Computed values

compound, space group, system, method, result, expt.
B1 K1 Li2 N2, I4/mmm, -, HSEsol, computed smallest valence-to-conduction band gap at the same k-point 4.854 eV, -
GaAl2Bi3, Imm2, on the lattice of GaAl2Sb3, M11, computed smallest valence-to-conduction band gap at the same k-point 3.685 eV, -
Al1 Ga4 P5, I-4m2, -, HSE06, computed smallest valence-to-conduction band gap at the same k-point 2.279 eV, -
arsenopyrite-type FeAsTe, -, -, HSE06, computed smallest valence-to-conduction band gap at the same k-point 1.665 eV, -
Br6 Sc1 Sn1 Tl1, P312, -0.75% uniaxial strain along [1-100], HSE06, computed smallest valence-to-conduction band gap at the same k-point 3.644 eV, -
H6 In2 Ra1, R3m, -, HSE06, computed smallest valence-to-conduction band gap at the same k-point 2.810 eV; hole effective mass mh* harmonically averaged over directions 1.120 m0, -
aluminium monoselenide (AlSe), R3m, -, HSE06+D3(BJ), computed smallest valence-to-conduction band gap at the same k-point 3.115 eV, -
beta-trisilicon tetranitride, -, +1.12% shear strain between [0001] and [11-20], HSE06, computed smallest valence-to-conduction band gap at the same k-point 6.024 eV; energy relative to the unstrained structure 0.441 meV atom⁻¹; shear stress component 1.218 GPa, "unstrained Si3N4 (cubic spinel, Fd-3m): band gap = 4.8 eV (powder, soft X-ray absorption and emission spectroscopy)"
orthorhombic silver aluminum oxide, -, -3.6% biaxial strain in the (001) plane, vdW-DF3-opt1, computed smallest valence-to-conduction band gap at the same k-point 0.998 eV, -
Ag2 Pb1 Se2, I4/mmm, -, HSE12s, computed smallest valence-to-conduction band gap at the same k-point 0.799 eV; median photon energy hν for optical transitions 3.258 eV, -
Hg1 K2 Se4 Si1, I-42m, -, PBEsol, computed smallest valence-to-conduction band gap at the same k-point 1.951 eV, -
Ba2 H4 Pd1, I4/mmm, -, r2SCAN0+SOC, computed smallest valence-to-conduction band gap at the same k-point 3.228 eV, -